Calculated properties

Within PBE, HfNbNi2 (space group P4/mmm) is found to have a volume of 15.3 Å³/atom. Within PBE, GeSc2Se2Te2 (space group Imm2) is found to have a mean electron mass of 0.44 m_e. BaBiO2I (space group Cmcm) was studied in PBEsol, where its volume equals 24.5 Å³/atom. Measurements on it find a volume of 24.69 Å³/atom (diffraction). LaZn3Si2 (space group P6/mmm) (started as P63/mcm) was studied in PBE (remark: doubtful: it includes the strain energy of another functional's geometry), where its energy relative to the P6/mmm structure equals 3.20 meV/atom. Within r2SCAN, Ru5Pt3 (space group P-6m2) (-1% biaxial strain in the (0001) plane) is found to have a strain normal to the (0001) plane of 0.801 %. TaNbS8 (space group P422) (+2.4% shear strain between [100] and [001]) was studied in r2SCAN, where its density of states within about 0.2 eV of the Fermi level equals 0.235 states/eV per atom, its energy relative to the unstrained cell equals 1.486 meV/atom and its shear stress equals 1.054 GPa. Within PBE, beta-trisilicon tetranitride (+1.5% biaxial strain in the (0001) plane) is found to have a calculated band gap of 4.30 eV. Experiment gives unstrained Si3N4 (amorphous) a band gap of 5.0 eV (298 K). barium manganese trioxide (space group R3m) (+1.5% biaxial strain in the (0001) plane) was studied in PET-OMat-S (machine-learned potential), where its volume equals 14.0 Å³/atom. When unstrained BaMnO3 (P63/mmc) is measured, the volume is 13.54 Å³/atom (diffraction).